compound  space group  case  measured  theory  remark  result
hexagonal PbCuHf  P63/mmc  -  -  r2SCAN meta-GGA  -  density 13.05 g/cm³; mean distance to the nearest neighbour 2.783 Å; lattice constant a 4.567 Å; lattice constant c 6.331 Å; mean distance from the Pb site to its 3 nearest neighbours 2.636 Å
tetragonal CrCa2O3Br  P4/nmm  -  -  rVV10  not the ground state  hole mass (harmonic mean over directions) 2.794 m_e; shear modulus (Hill average) 38.38 GPa; Young's modulus (Hill average) 94.28 GPa; elastic constant C11 178.7 GPa; elastic constant C12 57.73 GPa; elastic constant C13 27.91 GPa
monoclinic SnV3O8  P2  +1.5% biaxial strain in the (100) plane  -  r2SCAN meta-GGA  -  magnetic moment 0.25 μB per atom
MgCN2  R-3m  -1% biaxial strain in the (11-20) plane  -  HSE06 hybrid DFT  doubtful  electron effective mass 0.87 electron masses
triclinic PbZnPt3Sb  P1  -  -  vdW-DF2  -  density of states within about 0.4 eV of the Fermi level 0.373 states/eV per atom
triclinic C28H24N2O4S4  P-1  at 2 GPa  -  HSE06+D3(BJ)  -  electron effective mass 1.57 electron masses
tetragonal GaNi5Se2  I4/mmm  -3% biaxial strain in the (001) plane  -  LDA (VWN)  -  density of states within about 0.2 eV of the Fermi level 0.472 states/eV per atom
rhombohedral In4Si3GeO14  R-3m  -  -  G0W0+BSE  -  reflectance at 589 nm 11.38 %; refractive index at 589 nm 2.018
monoclinic gallium tantalate  C2/m  -  GaTaO4 (P2/c): band gap 4.61 eV (powder, diffuse reflectance)  SCAN  -  theoretical band gap 4.61 eV
tetragonal Ge2SnSiP4  I-4  -  -  DFT (PBEsol)  doubtful: it relaxed to a cell whose proportions differ from the given one's by over 8%  density of states within about 0.2 eV of the Fermi level 0.351 states/eV per atom
trigonal Sc2LiNaS4  P3m1  -4.5% biaxial strain in the (0001) plane  -  DFT (PBEsol)  -  hole mass (harmonic mean over directions) 0.447 m_e; energy relative to the unstrained cell 38.05 meV/atom; mean in-plane stress, positive in tension -7.650 GPa
rhombohedral Al3PtTi2  R-3m  -  -  WC  -  density of states within about 0.2 eV of the Fermi level 0.964 states/eV per atom
cubic CoIrScGe  F-43m  at 15 GPa  -  DFT (PBEsol)  -  volume 13.1 Å³ per atom
tetragonal BiSrCs  P4/nmm  at 1 GPa  -  HSEsol  -  onset of strong absorption (10 per μm) 2.144 eV; reflectance at 589 nm 29.93 %; refractive index at 589 nm 3.359; extinction coefficient at 589 nm 0.419; refractive index at 193 nm 0.993; extinction coefficient at 193 nm 1.095
tetragonal Sc2Ca3O6  I4/mmm  -  -  HSE06 hybrid DFT  -  electron effective mass 1.43 electron masses
orthorhombic FeCrB8  Pmn21  at 8 GPa  -  DFT (PBEsol)  -  volume 7.0 Å³ per atom